First-principles data

| formula | symmetry | case | method | result | experimental value |
|---|---|---|---|---|---|
| γ-magnesium orthogermanate | - | at 5 GPa | rigid-ion Morse (force field) | volume 10 Å³ per atom | Mg2GeO4 (Fd-3m) at ambient pressure: volume = 10.01 Å³/atom (diffraction) |
| Ga2AlSb2As | C2221 | - | PBEsol | hole mass (harmonic mean over directions) 0.080 m_e; shear modulus (Hill average) 33.60 GPa; Young's modulus (Hill average) 84.37 GPa; Poisson's ratio (Hill average) 0.255; Vickers hardness (empirical estimate) 5.074 GPa | - |